Computed values

| compound | space group | case | measured | functional | result |
|---|---|---|---|---|---|
| barium nickel tungstate | Fm-3m, no. 225 | - | ordered moment = 2.3 μB (perovskite, for Ni, neutron diffraction) | HSEsol | m_spin(Ni) 1.73 μ_B |
| chalcopyrite zinc silicon diphosphide | - | - | static permittivity = 11.2 | HSEsol | low-frequency dielectric constant 10.6 |
| SnMn₃ | P6₃/mmc, no. 194 | - | C33 = 165.3 GPa (hexagonal kagome, antiferromagnetic, single crystal, 300 K, resonant ultrasound spectroscopy), C44 = 52 GPa (hexagonal kagome, antiferromagnetic, single crystal, 300 K, resonant ultrasound spectroscopy), C66 = 50.8 GPa (hexagonal kagome, antiferromagnetic, single crystal, 300 K, resonant ultrasound spectroscopy) | optB88-vdW | elastic constant C33 218 GPa; elastic constant C44 31.0 GPa; elastic constant C66 61.5 GPa |
| KLuW2O8 | C2/c | - | volume = 12.85 Å³/atom (293 K, diffraction) | AM05 | average volume per atom 13.0 Å³/atom |
| α-dirhodium trioxide | - | - | - | revTPSS | average volume per atom 10.6 Å³/atom |
| W | Im-3m | - | C44 = 151.4 GPa (single crystal) | r2SCAN meta-GGA | elastic constant C33 561 GPa; elastic constant C44 155 GPa; elastic constant C66 155 GPa |
| SnGeS₃ | P2₁/c, no. 14 | - | volume = 24.47 Å³/atom (diffraction) | DFT (PBE) | average volume per atom 28.3 Å³/atom |
| AlInP₂ | I-42d, no. 122 | - | - | LAK | average volume per atom 23.5 Å³/atom |
| zinc-blende BP | F-43m | on the r2SCAN structure | BP (F-43m): smallest direct gap = 4.25 eV (film, photo- and electroreflectance) | DD-r2SCANH | calculated minimum direct energy gap 4.27 eV |
| mercury thiochromite | Fd-3m, no. 227 | on the r2SCAN structure | optical gap = 1.4 eV (optical absorption edge) | G₀W₀@HSE06 | calculated minimum direct energy gap 1.57 eV |
| rocksalt calcium monotelluride | Fm-3m, no. 225 | - | - | vdW-DF2 | elastic constant C33 76.3 GPa; elastic constant C44 19.6 GPa; elastic constant C66 19.6 GPa |
| β-sodium ferrite | - | - | a = 5.672, b = 7.136, c = 5.377 Å (diffraction, on the paper's own axes) | r2SCAN+D4 | cell parameter a 5.687 Å; unit-cell edge length b 7.167 Å; c 5.445 Å |
| delafossite AgInO2 | R-3m | - | - | BEEF-vdW | enthalpy of formation -1.07 eV/atom |
| rhombohedral elemental bismuth | R-3m, no. 166 | - | Debye temperature = 120 K (moderate-temperature value) | B3LYP | T_Debye 91.1 K |
| chalcopyrite ZnSnP2 | I-42d | - | electronic permittivity = 8.08 (chalcopyrite, 300 K) | HSE06 hybrid DFT | high-frequency dielectric constant ε∞ 9.60 |
| pyrite-type NiSe2 | Pa-3 | - | - | rVV10 | calculated bandgap energy 0.00 eV |
| chromium germanium carbide MAX phase | - | - | - | DFT (PBE) | enthalpy of formation -0.09 eV/atom |
| diiron arsenide | P4/nmm, no. 129 | - | bulk modulus = 168.6 GPa (high-pressure synchrotron X-ray diffraction) | DFT (PBEsol) | bulk modulus B0 172 GPa |
| chalcopyrite lithium indium ditelluride | - | on the r2SCAN+rVV10 structure | band gap = 1.46 eV (chalcopyrite) | HSE06 hybrid DFT | calculated minimum direct energy gap 2.32 eV |
| chalcopyrite zinc germanium diarsenide | I-42d, no. 122 | - | formation enthalpy = -73.2 kJ/mol, or -0.19 eV/atom | AM05 | enthalpy of formation -0.14 eV/atom |
| A15 trichromium silicide | - | - | formation enthalpy = -30 kcal/mol (298 K) | r2SCAN0 | enthalpy of formation -0.05 eV/atom |
| Sr(N3)2 | Fddd | - | - | DFT-LDA | high-frequency dielectric constant ε∞ 3.18 |
| indium trihydroxide | R-3, no. 148 | - | - | HSE06 hybrid DFT | cell parameter a 11.338 Å; c 6.874 Å |
| CaC2-type strontium acetylide | - | - | volume = 19.09 Å³/atom (diffraction) | PET-MAD (a learned potential that was trained on r2SCAN), at its own relaxed structure and not DFT's | average volume per atom 19.1 Å³/atom |
| nickelous carbonate | R-3c, no. 167 | - | formation enthalpy = -664 kJ/mol (298 K) | r2SCAN meta-GGA | enthalpy of formation -1.41 eV/atom |
| orthorhombic palladium disulfide | - | on the r2SCAN+rVV10 structure | band gap = 0.7 eV | PBEsol+DMFT at 600 K with a fixed double counting, paramagnetic | calculated bandgap energy 0.20 eV |
| dolomite calcium magnesium dicarbonate | R-3, no. 148 | - | volume = 10.67 Å³/atom (diffraction) | DFT (PBE) | average volume per atom 11.0 Å³/atom |
| thallium tetrathiophosphate | Pnma, no. 62 | on the r2SCAN+rVV10 structure | band gap = 2.0 eV (from S K emission and absorption edges, error 0.2 eV, X-ray emission and absorption) | HISS | calculated minimum direct energy gap 2.85 eV |
| Heusler SnVNi₂ | Fm-3m, no. 225 | - | volume = 13.74 Å³/atom (diffraction) | BLYP | average volume per atom 14.6 Å³/atom |
| BaIn2O4 | P21/c | - | - | revTPSS | cell parameter a 10.446 Å; unit-cell edge length b 5.861 Å; c 14.485 Å; ∠(a, c) 109.97 ° |
| D0a Ni₃Nb | - | - | formation enthalpy = -130 kJ/mol, or -0.33 eV per atom (give or take 0.049, by calorimetry) | LAK | enthalpy of formation -0.17 eV/atom |
| antifluorite dilithium oxide | - | - | volume = 8.26 Å³/atom (diffraction) | DFT (PBE) | average volume per atom 8.2 Å³/atom |